DFT results

Within PBEsol, SiIn (Fm-3m, No. 225) is found to have a volume per atom of 21.4 Å³/atom.
Within r2SCAN, NiRuGe4 (R-3m, No. 166) is found to have a volume per atom of 16.0 Å³/atom.
Experimentally, unstrained CdSb (Pbca) has a volume of 28.46 Å³/atom (diffraction). Within PBE+D3, CdSb (cadmium monoantimonide) (Pbca, No. 61) ((001) in-plane biaxial strain of +1.5%) is found to have a volume per atom of 29.8 Å³/atom.
Al2InLa2Sb (Imm2, No. 44) ((001) in-plane biaxial strain of -1%) was studied in r2SCAN, where its volume per atom equals 26.8 Å³/atom.
In6GaAlN8 (Pm) (at 12 GPa) was studied in PBE, where its volume per atom equals 13.7 Å³/atom.
Measurements on unstrained LaAlO3 (Pm-3m) find a volume of 11.11 Å³/atom (diffraction). cubic lanthanum aluminium oxide (Pm-3m, No. 221) ((111) in-plane biaxial strain of +1.5%) was studied in PBE+D3(BJ), where its volume per atom equals 11.1 Å³/atom.
Experiment gives Ni2MnSn (Fm-3m) a volume of 13.91 Å³/atom (diffraction). Within PBE, Heusler Ni2MnSn (Fm-3m) is found to have a volume per atom of 13.9 Å³/atom.
Ga4InAlAs6 (Cm, No. 8) ((001) in-plane biaxial strain of +1.2%) was studied in PBE, where its volume per atom equals 25.5 Å³/atom.
Within PBE, ZrZn4Sb2As2 (P4/mmm, No. 123) ((001) in-plane biaxial strain of -1.5%) is found to have a volume per atom of 22.5 Å³/atom.
Experiment gives SrF2 (Fm-3m) a volume of 15.54 Å³/atom (diffraction). cubic SrF2 (Fm-3m) was studied in r²SCAN+D3(BJ)-ATM, where its volume per atom equals 16.1 Å³/atom.
Within PET-OMat-S (machine-learned potential), Ca2Pb (dicalcium plumbide) (Fm-3m, No. 225) is found to have a volume per atom of 37.1 Å³/atom.
Within MACE-MPA-0 (machine-learned potential), ZnCdGa4O8 (F-43m) is found to have a volume per atom of 11.4 Å³/atom.
Al2CuNi (P4/mmm, No. 123) ((110) in-plane biaxial strain of -4.5%) was studied in MACE-MPA-0 (machine-learned potential), where its volume per atom equals 11.8 Å³/atom.
Within PBEsol, TiZr2HfO8 (Pm, No. 6) ((001) in-plane biaxial strain of +1.2%) is found to have a volume per atom of 11.3 Å³/atom.
V2TiHfO8 (P2, No. 3) was studied in MACE-MPA-0 (machine-learned potential), where its volume per atom equals 12.3 Å³/atom.
Within PET-OMAD-S (machine-learned potential), Ti3Ta3Al2C4 (P3m1) is found to have a volume per atom of 12.7 Å³/atom.
In2NAs (R3m, No. 160) (uniaxial strain ∥ [0001]: -2%) was studied in MACE-MPA-0 (machine-learned potential), where its volume per atom equals 22.2 Å³/atom.
Within PBE+D3(BJ), ZrSrC2I2 (Cm, No. 8) is found to have a volume per atom of 24.2 Å³/atom.
SnGeO4 (I41md, No. 109) was studied in PET-MAD-S 1.6 (machine-learned potential), where its volume per atom equals 10.7 Å³/atom.
Ga2In2SSe3 (P3m1, No. 156) was studied in PBE+D3(BJ), where its volume per atom equals 26.2 Å³/atom.
TaK2SbO6 (P4/mmm, No. 123) was studied in LDA, where its volume per atom equals 12.3 Å³/atom.
Measurements on Pt (Fm-3m) find a volume of 15.08 Å³/atom (diffraction). Within PBE, Pt (platinum) is found to have a volume per atom of 15.6 Å³/atom.
Within rev-vdW-DF2, Zr2S3Te (Pmn21, No. 31) is found to have a volume per atom of 24.6 Å³/atom.
Within PET-OMAD-S (machine-learned potential), WNbCN (Pmma, No. 51) ((001) in-plane biaxial strain of -1.5%) is found to have a volume per atom of 10.2 Å³/atom.